Computed values

At the PBEsol level, Al4O7Sn [#31] shows a computed largest energy gap near the Fermi level of 3.376 eV and a computed E_LUMO − E_HOMO of 3.376 eV.

At the DD-r²SCANH level, Sb substituting for Sn in K2SrSnBr6 [R3] (1 in 4) shows a computed largest energy gap near the Fermi level of 3.525 eV, a computed E_LUMO − E_HOMO of 3.525 eV, a net magnetic moment of the simulation cell (spin only) of 1 μ_B and a largest atomic spin magnetic moment of 0.602 μ_B.

At the HSE06 level, HgS8Zn7 [#8] shows a computed largest energy gap near the Fermi level of 2.599 eV and a computed E_LUMO − E_HOMO of 2.599 eV.

According to LDA, Pb substituting for Tl in Tl2ReCl6 [Fm-3m] (1 in 8) (remark: not the ground state; doubtful: the cell's symmetry or starting geometry may have kept it from a lower structure) has a computed largest energy gap near the Fermi level of 0.224 eV and a computed E_LUMO − E_HOMO of 0.000 eV.

At the HSE06 level, AtCsMnO6 [#149] (remark: doubtful) shows a computed largest energy gap near the Fermi level of 2.076 eV.

According to DD-r²SCANH, Ga_Li in ilmenite LN (1 in 8) has a computed largest energy gap near the Fermi level of 3.339 eV and a computed E_LUMO − E_HOMO of 3.212 eV. In the lab, undoped LiNbO3 (R3c) shows an optical gap of 3.78 eV.

At the HSE06 level, B3 lithium chloride shows a computed largest energy gap near the Fermi level of 7.390 eV and a computed E_LUMO − E_HOMO of 7.390 eV. As measured, LiCl (phase not stated) has a band gap of 9.4 eV (minimum gap).

According to HSE06, Sc substituting for Ga in zinc-blende GaP [F-43m] (1 in 16) has a computed largest energy gap near the Fermi level of 2.268 eV and a computed E_LUMO − E_HOMO of 2.268 eV. Measurements on undoped GaP (F-43m) find a band gap of 2.26 eV (300 K).

According to HSE06, neutral Se_i in Ge3Se2Sn3Te4 [#1] (24-atom cell) has a computed largest energy gap near the Fermi level of 0.364 eV and a computed E_LUMO − E_HOMO of 0.364 eV.

At the HSE06 level, Zn_Zr in t-zirconium dioxide (1 in 8) shows a computed largest energy gap near the Fermi level of 4.589 eV, a computed E_LUMO − E_HOMO of 0.000 eV, a net magnetic moment of the simulation cell (spin only) of 2 μ_B and a largest atomic spin magnetic moment of 0.288 μ_B. Measurements on undoped ZrO2 (tetragonal, P42/nmc) find a band gap of 5.8 eV.

At the HSE06 level, Zr_La in HLa2LiO3 [#71] (10% Zr) shows a computed largest energy gap near the Fermi level of 2.747 eV and a computed E_LUMO − E_HOMO of 0.000 eV.

At the HISS level, ilmenite-type ZnTiO3 [R-3] shows a computed largest energy gap near the Fermi level of 5.531 eV and a computed E_LUMO − E_HOMO of 5.531 eV. In experiments on it, the band gap is 3.1 eV.

According to PBEsol, Fr3MnO4 [#44] (remark: doubtful) has a computed largest energy gap near the Fermi level of 1.561 eV.

According to PBEsol, Ga substituting for Pb (next to 3 S and 3 Te) in Pb7S2Te5 [P-1] (1 in 14) (remark: doubtful: the cells may differ in a second way, such as a distortion that only some of them made, so their differences needn't come from the stated change) has a computed largest energy gap near the Fermi level of 0.491 eV.

According to PBEsol, neutral V_Cl (3-fold site) in Ca2Cl5Rb [#71] (32-atom cell) has a computed largest energy gap near the Fermi level of 3.525 eV and a computed E_LUMO − E_HOMO of 0.430 eV.

According to r²SCAN+rVV10, Cr3FeMn2O8 [#166] has a computed largest energy gap near the Fermi level of 0.760 eV and a computed E_LUMO − E_HOMO of 0.760 eV.

According to HSE06, zinc-blende GeSi has a computed largest energy gap near the Fermi level of 1.268 eV and a computed E_LUMO − E_HOMO of 1.268 eV. Experiment gives Si0.5Ge0.5 (alloy, amorphous) an optical gap of 1.43 eV (film, hydrogenated a-Si,Ge:H, about 50 at.% Ge, magnetron sputtered, Tauc plot).

At the r²SCAN+rVV10 level, O6SnTa2 [#15] shows a computed largest energy gap near the Fermi level of 2.447 eV and a computed E_LUMO − E_HOMO of 2.447 eV.

At the evGW0@PBEsol level, Al5GaIn2N8 [#8] shows a computed largest energy gap near the Fermi level of 3.140 eV and a computed E_LUMO − E_HOMO of 3.140 eV.

At the WC level, Ge3N4 [P31c] shows a computed largest energy gap near the Fermi level of 2.286 eV and a computed E_LUMO − E_HOMO of 2.286 eV.

At the DD-PBE0 level, Te_Se in SSe4Zn5 [#82] (1 in 16) shows a computed largest energy gap near the Fermi level of 2.494 eV and a computed E_LUMO − E_HOMO of 2.494 eV. Experiment gives ZnS0.2Se0.8 (P63mc) a band gap of 2.84 eV (nanostructure, UV-vis absorption edge).

According to HSEsol, Cd_Li in lithium iodate (LiIO3) [#143] (1 in 6) has a computed largest energy gap near the Fermi level of 4.404 eV, a computed E_LUMO − E_HOMO of 0.150 eV, a net magnetic moment of the simulation cell (spin only) of 0.993 μ_B and a largest atomic spin magnetic moment of 0.060 μ_B. When undoped LiIO3 (P63) is measured, the band gap is 4.43 eV (experimental indirect gap at room temperature).

According to HSE06, neutral V_Zn (site 1 of 3) in CdMg2S6Zn3 [#8] (48-atom cell) has a computed largest energy gap near the Fermi level of 2.772 eV, a net magnetic moment of the simulation cell (spin only) of 2 μ_B and a largest atomic spin magnetic moment of 0.314 μ_B.

According to HSE06, Cr3KS5 [#12] (remark: not the ground state) has a computed largest energy gap near the Fermi level of 1.704 eV, a computed E_LUMO − E_HOMO of 1.704 eV and a largest atomic spin magnetic moment of 3.074 μ_B.

According to PBEsol, Ba2MgP2 [Cmc21] has a computed largest energy gap near the Fermi level of 0.859 eV and a computed E_LUMO − E_HOMO of 0.859 eV.

According to HSE06, Cd2Hg4MgTe7 [#8] has a computed largest energy gap near the Fermi level of 0.792 eV and a computed E_LUMO − E_HOMO of 0.792 eV.

According to HSE06, neutral Sb_As (site 2 of 3) in AlAsGaSb [#1] (36-atom cell) has a computed largest energy gap near the Fermi level of 1.122 eV and a computed E_LUMO − E_HOMO of 1.122 eV.

According to HSE06, a neutral P-on-Al antisite in In3AlP2As2 [P3m1] (32-atom cell) has a computed largest energy gap near the Fermi level of 0.252 eV and a computed E_LUMO − E_HOMO of 0.252 eV.

At the r2SCAN level, Mo_Si in K2NiF4-type C2S (1 in 5) (remark: doubtful: the run may have ended in a false, metastable or unconverged electronic or spin state) shows a computed largest energy gap near the Fermi level of 2.102 eV and a computed E_LUMO − E_HOMO of 0.000 eV.

At the HSE06 level, Ge8S3Se4Te [#8] shows a computed largest energy gap near the Fermi level of 0.372 eV and a computed E_LUMO − E_HOMO of 0.372 eV.

At the rMS-RPBEl level, a neutral Sr interstitial in Sr4RuGaO8 [Cmmm] (28-atom cell) (remark: not the ground state) shows a computed largest energy gap near the Fermi level of 0.886 eV and a computed E_LUMO − E_HOMO of 0.356 eV.

According to r2SCAN, a neutral O vacancy (site 6 of 6) in Ca4SmB3O10 [Cm] (36-atom cell) has a computed largest energy gap near the Fermi level of 1.896 eV and a computed E_LUMO − E_HOMO of 0.052 eV.